Simulation summary

compound	space group	case	measured	method	remark	result
BaYSb	P4/nmm, No. 129	-	-	DFT (r2SCAN)	without LO-TO splitting	top optical phonon 162 cm-1
ilmenite magnesium metastannate	-	-	-	PET-OMAD-S (machine-learned potential)	-	volume 11 Å³/atom
cubic perovskite strontium ferrate(IV)	-	-3% biaxial strain in the (110) plane	unstrained SrFeO3 (cubic perovskite, Pm-3m): highest zone-centre phonon = 559 cm⁻¹ (300 K, far-infrared ellipsometry)	hybrid DFT (HSE06)	without LO-TO splitting	top optical phonon 618 cm-1
TiNi4Al5	P4/mmm	-	-	DFT (r2SCAN)	-	density 5.509 g/cm³; mean distance to the nearest neighbour 2.512 Å; lattice constant a 2.860 Å; lattice constant c 15.39 Å; mean distance from the Ti site to its 8 nearest neighbours 2.821 Å
V<sub>6</sub>Mo<sub>3</sub>Al<sub>2</sub>Zn	Immm, No. 71	-	-	DFT (r2SCAN)	-	density of states within about 0.4 eV of the Fermi level 0.981 states/eV per atom; shear modulus (Hill average) 46.04 GPa; Young's modulus (Hill average) 128.0 GPa; highest zone-centre vibration of the computed cell 372.9 cm⁻¹; energy of mixing from V2MoAl and V2MoZn in the Fm-3m structure -1.228 meV/atom; Poisson's ratio (Hill average) 0.390
Mo2Ag2Cu	I4mm	+2.4% uniaxial strain along [001], other dimensions held	-	DFT (r2SCAN)	-	mean distance to the nearest neighbour 2.665 Å; shortest distance from Cu to its first shell of neighbours 2.665 Å; longest distance from Cu to its first shell of neighbours 2.787 Å
CsLiMnTe<sub>2</sub>	I-4m2, No. 119	+1.6% biaxial strain in the (001) plane, other dimensions held	-	HSEsol	not the ground state	net moment 1.0 μB/atom
MgP2	I4122	-	-	PET-OMAD-S (machine-learned potential)	-	bulk modulus 46 GPa
CsLiHgSe<sub>2</sub>	I-4m2, No. 119	-	-	DFT (PBEsol)	-	elastic Debye temperature 170.4 K
TiVCo2As2	P-4m2	-	-	r2SCAN+rVV10	-	density of states within about 0.2 eV of the Fermi level 0.420 states/eV per atom; spin polarisation near the Fermi level 92.40 %; largest spin moment on one atom 1.298 μB
RePt<sub>8</sub>	I4/mmm, No. 139	-	-	GFN1-xTB (tight binding)	without LO-TO splitting	top optical phonon 131 cm-1
Ba<sub>2</sub>AuCu	R3m, No. 160	+2.4% uniaxial strain along [1-100]	-	optB88-vdW	-	density of states within about 0.2 eV of the Fermi level 0.625 states/eV per atom; mean Fermi velocity 3.675 10⁵ m/s; energy relative to the unstrained cell 2.388 meV/atom; uniaxial stress, positive in tension 0.838 GPa
Nb<sub>3</sub>Pt<sub>2</sub>	I4/mmm, No. 139	-	-	DFT (r2SCAN)	-	lowest optical phonon at the zone centre (negative if imaginary) 72.36 cm⁻¹
SrCaNCl	R-3m	-	-	DFT (PBEsol)	-	mean electron mass 0.55 m_e
RuPt<sub>3</sub>Cu<sub>2</sub>Al<sub>6</sub>	I4mm, No. 107	-	-	DFT (PBEsol)	-	energy of formation -0.7 eV/atom
FeCo<sub>2</sub>In<sub>4</sub>	I4/mmm, No. 139	-	-	hybrid DFT (HSE06)	doubtful: the cell isn't fully relaxed	net moment 0.9 μB/atom